DFT (r2SCAN) gives Heusler Co$_2$MnGa [Fm$\bar{3}$m, No. 225] a net magnetic moment μ of 1.10 μB/atom. Experiment gives it a saturation moment per atom of 1.01 μB (cubic Heusler). DFT-PBE gives tetragonal NiMn [P4/mmm, No. 123] a net magnetic moment μ of 0.00 μB/atom. DFT-PBEsol gives hexagonal manganese(II) selenide [P6$_3$/mmc, No. 194] ([0001] axis strained uniaxially by +0.5%) a net magnetic moment μ of 0.00 μB/atom. LDA (VWN) gives Fe2Pd [P-3m1] a net magnetic moment μ of 1.90 μB/atom. SCAN predicts that cubic AlMn [Pm$\bar{3}$m, No. 221] (remark: not the ground state) has a net magnetic moment μ of 0.00 μB/atom. DFT (r2SCAN) predicts that L12-ordered Pt$_3$Ni (remark: not the ground state; doubtful) has a net magnetic moment μ of 0.44 μB/atom. DFT-PBE gives RuFe [R-3m] (remark: not the ground state) a net magnetic moment μ of 0.99 μB/atom. DFT (r2SCAN) gives rhombohedral ErTlSeTe [R3m, No. 160] a net magnetic moment μ of 0.74 μB/atom. DFT-PBE predicts that orthorhombic Fe$_4$SnGe$_7$ [Amm2, No. 38] (biaxially strained by +1% in the (100) plane) has a net magnetic moment μ of 0.40 μB/atom. DFT (LDA) predicts that trigonal Fe$_5$Co [P$\bar{3}$m1, No. 164] has a net magnetic moment μ of 2.33 μB/atom. DFT-PBE gives monoclinic Fe$_2$SSe [P2$_1$/m, No. 11] a net magnetic moment μ of 0.00 μB/atom. DFT-PBEsol gives B1 terbium arsenide (biaxially strained by -1.5% in the (001) plane) a net magnetic moment μ of 2.99 μB/atom. DFT-PBE predicts that monoclinic Co$_3$RuSiGe [Pm, No. 6] has a net magnetic moment μ of 0.13 μB/atom. DFT (r2SCAN) predicts that a sheet of VSn2S6 (+2% biaxial strain in its plane) has a net magnetic moment μ of 0.11 μB/atom. DFT (r2SCAN) predicts that trigonal Co$_3$Ni$_4$Cu$_3$ [P3m1, No. 156] (biaxially strained by -1% in the (0001) plane) has a net magnetic moment μ of 0.79 μB/atom. LAK predicts that orthorhombic ZnMn$_5$Ir$_2$ [Amm2, No. 38] has a net magnetic moment μ of 2.39 μB/atom. PBE+D3(BJ) predicts that trigonal VNb$_3$S$_4$Se$_4$ [P$\bar{3}$m1, No. 164] (biaxially strained by +1% in the (0001) plane) has a net magnetic moment μ of 0.06 μB/atom. DFT-PBEsol gives orthorhombic FeCoNi [Imm2, No. 44] ([100] axis strained uniaxially by +2%) (remark: doubtful) a net magnetic moment μ of 1.59 μB/atom. When unstrained Fe0.333Co0.333Ni0.333 (alloy, Fm-3m) is measured, the saturation moment per atom is 1.702 μB (5 K, SQUID magnetometry). DFT-PBE predicts that tetragonal Fe$_3$Pt$_2$Co$_3$ [P$\bar{4}$m2, No. 115] (biaxially strained by -0.5% in the (001) plane) has a net magnetic moment μ of 1.76 μB/atom. PBEsol+U gives tetragonal NdMn$_2$Si$_2$ [I4/mmm, No. 139] ([110] axis strained uniaxially by +2.25%) a net magnetic moment μ of 1.30 μB/atom. When unstrained NdMn2Si2 (ThCr2Si2 type, I4/mmm) is measured, the saturation moment per atom is 1.03 μB (powder, 4.2 K, at 20 kOe, Faraday method). DFT (r2SCAN) gives tetragonal CsKMn$_2$F$_8$ [P4/n, No. 85] a net magnetic moment μ of 0.67 μB/atom. DFT (r2SCAN) predicts that rhombohedral MnPbO$_3$ [R$\bar{3}$c, No. 167] (at 2.5 gigapascals) has a net magnetic moment μ of 0.61 μB/atom. DFT-PBE predicts that Heusler MnCo$_2$Ge has a net magnetic moment μ of 1.25 μB/atom. In experiments on it, the saturation moment per atom is 1.23 μB (Heusler). LAK predicts that orthorhombic iron orthoniobate [Cmmm, No. 65] (magnetic moments reversed on every other (010) plane) has a net magnetic moment μ of 0.00 μB/atom.